DFT results

Task: estimate the optPBE-vdW result for Cd2OS (space group P3m1, no. 156) (at p = 2 GPa).
Answer: volume per atom 21 Å³/atom

Task: estimate the PET-OMAD-S (machine-learned potential) result for K3AuS2 (space group R-3c, no. 167).
Answer: volume per atom 31 Å³/atom

Q: What does DFT (r2SCAN) give for VSb4 (space group C2/c, no. 15) (remark: doubtful: it relaxed to a cell whose proportions differ from the given one's by over 8%)?
A: The volume per atom is 29 Å³/atom.

Task: estimate the HISS+SOC result for Ta2Ru2IrCo3 (space group C2/m, no. 12).
Answer: volume per atom 13 Å³/atom

Task: estimate the DFT-PBEsol result for NbVW2 (space group Fm-3m, no. 225).
Answer: volume per atom 15 Å³/atom

Q: What does Stillinger-Weber (force field) give for Hg6SeTe5 (space group P-4m2, no. 115)?
A: The volume per atom is 33 Å³/atom.

Q: What does OFR2 give for VNi (space group P21/m, no. 11)?
A: The volume per atom is 12 Å³/atom.

Q: What does DFT-PBEsol give for Y2Ir2Cu (space group Immm, no. 71)?
A: The volume per atom is 19 Å³/atom.

Q: What does DFT-PBEsol give for RbScSe2 (space group R-3m, no. 166)?
A: The volume per atom is 27 Å³/atom.

Q: What does r2SCAN+SOC give for IrCuZnSn (space group I-4m2, no. 119)?
A: The volume per atom is 15 Å³/atom.

Q: What does DFT (LDA) give for Lu2C3N6 (space group C2/m, no. 12)?
A: The volume per atom is 11 Å³/atom.
When Lu2C3N6 (R32) is measured, the volume is 15.16 Å³/atom (293 K, diffraction).

Q: What does vdW-DF2 give for Ge3S2Se4 (space group P-3m1, no. 164)?
A: The volume per atom is 25 Å³/atom.

Q: What does r2SCAN+D3(BJ) give for Mo2RuCu (space group Cmmm)?
A: The volume per atom is 14 Å³/atom.

Task: estimate the DFT-PBEsol result for InNiF6 (space group R-3) (+3% uniaxial strain along [0001]) (remark: doubtful).
Answer: volume per atom 13 Å³/atom

Task: estimate the PET-MAD-S 1.6 (machine-learned potential) result for TiMg (space group P4/nmm).
Answer: volume per atom 20 Å³/atom

Q: What does DFT (LDA) give for thallium (Tl) (space group P63/mmc, no. 194)?
A: The volume per atom is 27 Å³/atom.
Experiment gives it a volume of 28.57 Å³/atom (297 K, diffraction).

Q: What does EAM (force field) give for Ag5Cu3 (space group P4/mmm, no. 123) (-0.75% uniaxial strain parallel to [110])?
A: The volume per atom is 15 Å³/atom.

Q: What does HSE06+D3(BJ) give for SnPt2S6 (space group C2/m, no. 12)?
A: The volume per atom is 19 Å³/atom.

Q: What does r2SCAN+D3(BJ)-ATM give for Na2Cu2HfTe4 (space group C2/m, no. 12)?
A: The volume per atom is 25 Å³/atom.

Q: What does r2SCAN+rVV10 give for ordered Ba0.5Ca0.5VNiSb2 (space group C222, no. 21)?
A: The volume per atom is 23 Å³/atom.

Task: estimate the MACE-MPA-0 (machine-learned potential) result for Ba3SiSe3SO (space group Cm, no. 8).
Answer: volume per atom 30 Å³/atom

Task: estimate the hybrid DFT (HSE06) result for ordered Mg0.5Cd0.5SiSb0.5As1.5 (space group P1, no. 1).
Answer: volume per atom 25 Å³/atom

Task: estimate the LAK result for As3GaN4 (space group P-4m2).
Answer: volume per atom 15 Å³/atom

Q: What does DFT-PBEsol give for Sc4ZrO4 (space group I4/m, no. 87)?
A: The volume per atom is 12 Å³/atom.